| compound | symmetry | case | theory | remark | result | measured |
|---|---|---|---|---|---|---|
| Cd2La3YO8 | Amm2 | - | r²SCAN | doubtful | directional harmonic mean hole mass ⟨1/m_h*⟩⁻¹ 0.714 m_0 | - |
| CaTl2Bi2 | P63/mmc, hexagonal | - | HSE | - | near-Fermi-level density of states (DOS, window half-width ≈ 0.2 eV) 0.180 states/eV per atom | - |
| Ta2MoIr8Ni | P3m1, trigonal | - | SOGGA | - | near-Fermi-level density of states (DOS, window half-width ≈ 0.4 eV) 0.821 states/eV per atom | - |
| LaClAt2 | R3m, rhombohedral | - | rev-vdW-DF2 | - | calculated bandgap 1.85 eV | - |
| Cs3RhF6 | C2/m, monoclinic | - | HSE | - | a-axis lattice constant 11.50 angstrom; unit-cell edge length b 6.602 angstrom; unit-cell edge length c 6.900 angstrom; D_calc 4.707 g/cc; mean nearest-neighbor separation 2.285 angstrom; β (conventional cell) 124.0 deg | - |
| CuRh2Se4 | Fd-3m, cubic | -1.5% biaxial strain in the (100) plane | r²SCAN | - | volume 19.3 Å3/atom | - |
| Sr8Sn3GeP8 | P1, triclinic | - | r2SCANh | - | calculated bandgap 1.13 eV | - |
| ScGaAl2N4 | Cm, monoclinic | - | r²SCAN | doubtful | directional harmonic mean hole mass ⟨1/m_h*⟩⁻¹ 1.966 m_0 | - |
| ScAg2SbS4 | P2/m, monoclinic | - | PBE0 | - | calculated bandgap 1.56 eV | - |
| Mn2AuCuN | P4/mmm, tetragonal | - | HSE | - | near-Fermi-level density of states (DOS, window half-width ≈ 0.4 eV) 0.212 states/eV per atom; maximum spin magnetic moment on a single atom 3.912 Bohr magnetons | - |
| CsEuTe2 | P63/mmc, hexagonal | +1.2% uniaxial strain along [0001] | GGA-PBEsol | - | total magnetic moment per atom 1.52 μB/atom | - |
| AgCdSbS4 | I-4, tetragonal | - | r²SCAN | - | heat of formation -0.32 eV/atom | - |
| La2FeAlO6 | P4/mmm, tetragonal | - | HISS | - | maximum spin magnetic moment on a single atom 4.189 Bohr magnetons | - |
| rock-salt YS | - | - | PET-OMat-S (machine-learned potential) | - | volume 21.1 Å3/atom | volume = 20.65 Å³/atom (diffraction) |
| LaFeO3 | Imma, orthorhombic | - | HSE | - | calculated direct band gap 3.675 eV; maximum spin magnetic moment on a single atom 4.089 Bohr magnetons | LaFeO3 (Pnma): ordered moment = 4.6 μB (for Fe) |
| argyrodite Li6PO5Cl | - | - | HSE | - | electron band mass 0.57 m_0 | - |
| FeNi2B | Pnma, orthorhombic | +1% biaxial strain in the (001) plane | DFT-LDA | - | total magnetic moment per atom 0.66 μB/atom | - |
| Mn2FePtNi2 | P4mm | - | MACE-MPA-0 (machine-learned potential) | - | elastic constant C44 114.2 GPa; ν_VRH 0.335; longitudinal sound velocity v_l (polycrystalline) 4.833 km s⁻¹; transverse acoustic velocity v_T in polycrystalline form 2.407 km s⁻¹; Debye temperature from elastic constants 341.2 K | - |
| ZrCoPtAl | F-43m, cubic | on the lattice of TiCoPtAl | GGA-PBEsol | - | near-Fermi-level density of states (DOS, window half-width ≈ 0.2 eV) 0.829 states/eV per atom; average Fermi velocity 3.146 10⁵ m/s; degree of spin polarisation around E_F -20.23 %; maximum spin magnetic moment on a single atom 0.601 Bohr magnetons | - |
| SnCu3O4 | Pc, monoclinic | - | DFT-LDA | doubtful: it includes the strain energy of another functional's geometry | heat of formation -0.89 eV/atom | - |
| Hf2IrRhCo2Ga2 | P-4m2 | - | HSE | - | near-Fermi-level density of states (DOS, window half-width ≈ 0.2 eV) 0.209 states/eV per atom; degree of spin polarisation around E_F 94.88 %; maximum spin magnetic moment on a single atom 1.551 Bohr magnetons | - |
| Rb3TaTe4 | I-43m, cubic | +1.2% biaxial strain in the (001) plane | r2SCAN+rVV10 | - | directional harmonic mean hole mass ⟨1/m_h*⟩⁻¹ 0.894 m_0 | - |
| NiRuCu3 | Imm2 | +3.38% shear strain between [010] and [100] | HSE | - | calculated bandgap 0.00 eV | - |
| Au3Ni4In2 | C2/m, monoclinic | +1% biaxial strain in the (001) plane | HSE03+SOC | - | near-Fermi-level density of states (DOS, window half-width ≈ 0.2 eV) 0.372 states/eV per atom | - |